With a learned potential, on a structure that the potential relaxed and DFT didn't, we obtain for Ta8SbS (P4mm) an equilibrium volume V_0 from ML force field relaxation only (no DFT relaxation) of 18.13 Å3/atom, an E_f (MLIP energy and geometry, not DFT-relaxed) of -0.255 eV/atom and a MLP-predicted formation energy with respect to competing phases for a structure relaxed by the MLP only, without DFT of 64 meV per atom.
Calculations on InAlO3 (R-3) with hybrid DFT (HSE06) yield a mean atomic volume of 10.4 Å3/atom.
With DFT (PBEsol), we obtain for BaCuGeN (P4/nmm) a bulk modulus B_0 of 80 GPa.
With hybrid DFT (HSE06), we obtain for KCuThS3 (Cmcm) a calculated band gap of 2.99 eV. Experiment gives it an optical gap of 2.95 eV (at an unstated temperature, by optical spectroscopy).